Experimentally, YRbS2 (R-3m) has an optical gap of 4.04 eV (at room temperature, from photoluminescence excitation spectra, on an Eu-doped single crystal). GGA-PBE predicts that YRbS2 [R-3m] (+1% biaxial strain in the (11-20) plane) has a computed band gap of 2.32 eV.
r²SCAN predicts that Cr3NbTa4C4 [Pm] (+3.6% shear strain between [001] and [010]) has a density of states within about 0.4 eV of the Fermi level of 0.535 states/eV per atom, an energy relative to the unstrained cell of 8.270 meV/atom and a shear stress of 5.953 GPa.
PET-OMAD-S (machine-learned potential) predicts that gallium mononitride [P63/mmc] (started as P63/mmc) has an energy relative to the wurtzite structure of 231.6 meV/atom.
GGA-PBE predicts that KSbO3 [R-3] has a computed band gap of 2.67 eV.
DFT-LDA predicts that SnWNb2Se8 [Imm2] has an energy of formation of -0.52 eV per atom.
PET-OMat-S (machine-learned potential) predicts that CuAgO [Cmcm] (-3% biaxial strain in the (100) plane) has an energy relative to the unstrained cell of 5.477 meV/atom and a mean in-plane stress, positive in tension of -2.241 GPa.
GGA-PBEsol predicts that Sn2CoTaO6 [Fm-3m] has a density of 8.206 g/cm³, a mean distance to the nearest neighbour of 2.069 Å, a lattice constant a of 7.742 Å and a mean distance from the Co site to its 6 nearest neighbours of 1.890 Å.
SevenNet-0 (machine-learned potential) predicts that AlCo2Ti [P4/mmm] (-1.6% uniaxial strain along [001]) has a volume of 12.4 Å³ per atom.